With Stillinger-Weber (force field), we obtain for ZnCd3Se2S2 (space group Pm) an energy of mixing from Zn2SeS and Cd2SeS in the Pmn21 structure of 15.49 meV/atom.
Calculations on a neutral S vacancy defect (Vac_{S}) in KAuS (space group Cmcm) (24-atom cell, from the pure elements) with r2SCAN yield a formation energy of 2.5 eV.
Calculations on sodium bismuth disulfide (11-20) (space group R-3m) (6.1 Å film) with optB88-vdW yield an ionization potential of 4.5 eV.
With PBE, we obtain for SnGeSiN4 (space group Cm) a calculated widest gap near the Fermi level of 0.999 eV and a calculated gap between filled and empty levels of 0.999 eV.
With r2SCAN, we obtain for ordered Cd0.8Zn0.2Te (100) (space group Imm2) (4.6 Å film) (remark: doubtful: it includes the strain energy of another functional's geometry) a surface energy of 0.2 J/m2.
With r2SCAN, we obtain for a (111)-oriented film of GdPt3 (about 9 Å thick, with La for the outermost Gd) a magnetic moment of 0.9 μB/atom.
Calculations on Ag on the Ge site (Ag_{Ge}) in alpha-PbO2-type germanium oxide (space group Pbcn) (12.5% Ag) with r²SCAN+rVV10 yield a net spin moment of the cell of 1 μB and a largest spin moment on one atom of 0.364 μB.
Calculations on alpha-cristobalite-like carbon dioxide (100) (space group P4_12_12) (6.0 Å film) with r2SCAN yield a surface energy of -0.6 J/m2.
With rSCAN, we obtain for PtPdSi2 (space group P21/m) (remark: doubtful: it includes the strain energy of another functional's geometry) a formation energy of -0.6 eV/atom.
With r2SCAN, we obtain for Pb on the Al site (Pb_{Al}) (site 2 of 4) in InAl2N3 (space group P3m1) (6.25% Pb) a lattice constant a of 3.268 Å, a lattice constant c of 16.07 Å, a mean distance from the doped site to its 4 nearest neighbours of 2.203 Å and a change in volume per atom of 2.760 %.
With PBE, we obtain for ordered Zr0.5Ti0.5O2 (100) (space group I-4m2) (3.9 Å film) an electron affinity of 3.6 eV.
With PBEsol, we obtain for neutral H at an interstitial site (H_{i}) in ordered Ge0.5Si2.5N4 (space group Pm) (28-atom cell) a largest shift of a host atom of 0.467 Å.
Calculations on ScZnAlO4 (space group Cm) with PBEsol yield a calculated band gap of 2.5 eV.
Calculations on orthorhombic OsB2 (space group Pmmn) with PBE yield a density of states within about 0.2 eV of the Fermi level of 0.206 states/eV per atom.
Calculations on HfWN2 (10-10) (space group P-3m1) (10.1 Å film) with SevenNet-0 (machine-learned potential) yield a surface energy of 0.2 J/m2.
Calculations on ruthenium diselenide (space group Pa-3) with r2SCAN yield a volume of 18 Å³/atom. As measured, it has a volume of 17.41 Å³/atom (diffraction).